Computed values

r²SCAN gives Au2Co7 (space group P-31m) (on the lattice of Pd7Au2) a net magnetic moment of 1.58 μB per atom.
r²SCAN predicts that Al6NP4As (space group P3m1) (at 6 GPa) has a volume of 18.0 Å³ per atom.
LDA gives Co3Fe2MnNi2 (space group P-4m2) (remark: not the ground state; doubtful) a lowest optical phonon at the zone centre (negative if imaginary) of 168.7 cm⁻¹.
PBEsol gives ordered Cd0.6Hg0.4S (space group Imm2) (-0.75% biaxial strain in the (001) plane) an energy relative to the unstrained cell of 0.486 meV/atom and a mean in-plane stress, positive in tension of -0.349 GPa.
HSE06 gives stannite Cu2CdSnS4 (space group I-42m) (+1% uniaxial strain along [110], other dimensions held) a mean distance to the nearest neighbour of 2.385 Å, a shortest distance from Sn to its first shell of neighbours of 2.419 Å and a longest distance from Sn to its first shell of neighbours of 2.422 Å.
SevenNet-l3i5 (machine-learned potential) predicts that HfInN4Zr2 (space group P2/m) has a lowest optical phonon at the zone centre (negative if imaginary) of 88.56 cm⁻¹.
PBEsol gives MgTe (space group F-43m) (+1% biaxial strain in the (110) plane, other dimensions held) a mean electronic relative permittivity of 5.582 and a long-wavelength refractive index (mean over directions) of 2.362.
HSE06 predicts that InLiO2 (space group R-3m) has a volume of 13.4 Å³ per atom.
PET-MAD-S 1.6 (machine-learned potential) gives CaGa2YZn2 (space group P-3m1) (+2% biaxial strain in the (0001) plane, other dimensions held) an energy relative to the unstrained cell of 8.627 meV/atom and a mean in-plane stress, positive in tension of 3.160 GPa.
PET-OMat-S (machine-learned potential) gives Al3Ni2Ta (space group P4/mmm) a lowest optical phonon at the zone centre (negative if imaginary) of 104.2 cm⁻¹.
LDA predicts that Au7Pt (space group I4/mmm) has a calculated band gap of 0.00 eV.
SevenNet-0 (machine-learned potential) predicts that ordered Cd0.8Zn0.2S0.8Se0.2 (space group R3m) has a bulk modulus of 53 GPa.
r²SCAN gives Ag3Co2Ir3 (space group Amm2) (on the lattice of Co2Ag3Cu3) a net magnetic moment of 0.71 μB per atom.
r²SCAN gives Ag3Au3In5Pd (space group P3m1) a density of states within about 0.4 eV of the Fermi level of 0.367 states/eV per atom.
TASK gives Al3Co4Ge (space group Pmmm) (-1% uniaxial strain along [001]) a density of states within about 0.2 eV of the Fermi level of 0.378 states/eV per atom, a spin polarisation near the Fermi level of 60.46 % and a largest spin moment on one atom of 0.513 μB.
revTPSS predicts that BiRhSe (space group P2_13) has a volume of 20.8 Å³ per atom.
PBEsol+DMFT predicts that paramelaconite (Cu4O3) (-1.5% uniaxial strain along [100]) has a largest lasting moment of a d shell in the paramagnet of 0.841 μB and a largest instantaneous moment of a d shell of 0.945 μB.
PET-OMat-S (machine-learned potential) gives Fe3In4 (space group C2/m) (at 4 GPa) a volume of 18.4 Å³ per atom.
MS-B86bl gives Al2Fe4Pt (space group R-3m) (at 2 GPa) a density of states within about 0.2 eV of the Fermi level of 0.463 states/eV per atom, a spin polarisation near the Fermi level of -4.29 % and a largest spin moment on one atom of 2.371 μB.
r²SCAN gives As2Mo (space group C2/m) (-1% biaxial strain in the (010) plane) a volume of 16.8 Å³ per atom. Measurements on unstrained As2Mo (C2) find a volume of 16.77 Å³/atom (diffraction).
r²SCAN predicts that C4H9N5 (space group C2/c) (-1.5% biaxial strain in the (001) plane) (remark: doubtful) has a hole mass (harmonic mean over directions) of 3.525 m_e.
r²SCAN gives Ag2HgSiS2Te2 (space group Aem2) a mean electron effective mass of 0.16 electron masses.
r²SCAN+D4 gives C2H5Cl (space group P2_1/c) (at 3 GPa) a volume of 8.5 Å³ per atom. Experimentally, C2H5Cl (P21/c) at ambient pressure has a volume of 10.85 Å³/atom (100 K, diffraction).
HSE06+SOC predicts that Cs3YF6 (space group Fm-3m) has a calculated band gap of 7.73 eV.